{"compound": "UCoAl", "space_group": "P-62m", "system": "+0.75% biaxial strain in the (0001) plane", "method": "PBEsol", "volume [Å^3/atom]": 16.0}
{"compound": "hexagonal FeGe", "space_group": "P6/mmm", "system": "+2.4% uniaxial strain along [11-20], other dimensions held", "method": "r2SCAN", "net magnetization [μ_B/atom]": 1.13, "experiment": "unstrained FeGe (cubic B20, P213): saturation moment per atom = 0.5 μB"}
{"compound": "MoSe2Te4Ti2", "space_group": "P3m1", "method": "OFR2", "remark": "doubtful: it includes the strain energy of another functional's geometry", "E_form [eV atom⁻¹]": -0.61}
{"compound": "ordered Sn0.25Si0.75C2", "space_group": "P3m1", "method": "GFN1-xTB (tight binding)", "volume [Å^3/atom]": 9.4}
{"compound": "ordered GaTe0.5S0.5", "space_group": "P-3m1", "system": "-0.8% uniaxial strain along [1-100]", "method": "HSE06+D3", "theoretical minimum direct band gap [eV]": 0.670, "strain energy per atom [meV/atom]": -0.080, "uniaxial stress (tension positive) [GPa]": -0.737}
{"compound": "Bi2O4Sr3Te2", "space_group": "R-3m", "method": "HSE06+D3(BJ)", "average electron effective mass [mₑ]": 0.47}
{"compound": "Fe2Pb3Rh8SnZn2", "space_group": "I4/mmm", "system": "+1.6% uniaxial strain along [001]", "method": "PBEsol", "unit-cell parameter a [angstrom]": 5.904, "cell length c [angstrom]": 14.05, "D_calc [g/cm3]": 12.25, "nearest-neighbor distance averaged over all atoms [angstrom]": 2.712, "shortest Pb–neighbor distance in the first coordination shell [angstrom]": 2.734, "maximum first-shell bond length around lead [angstrom]": 2.952}
{"compound": "Pt2Pu", "space_group": "Fd-3m", "method": "PBEsol", "volume [Å^3/atom]": 18.3, "experiment": "volume = 18.53 Å³/atom (diffraction)"}
{"compound": "C2GeNi4Sc2Si", "space_group": "Amm2", "method": "r2SCAN+rVV10", "volume [Å^3/atom]": 12.4}
{"compound": "GaIn3SSe3", "space_group": "Cm", "system": "+2% biaxial strain in the (100) plane, other dimensions held", "method": "r2SCAN+D3(BJ)", "theoretical minimum direct band gap [eV]": 0.683}
{"compound": "Ti2Mn3Al", "space_group": "Cmmm", "method": "PET-OMat-S (machine-learned potential)", "volume [Å^3/atom]": 13.3}
{"compound": "GaIn3SSe2Te", "space_group": "Cm", "system": "Cm order with 0% unlike pairs", "method": "r2SCAN+D3(BJ)", "volume [Å^3/atom]": 29.6}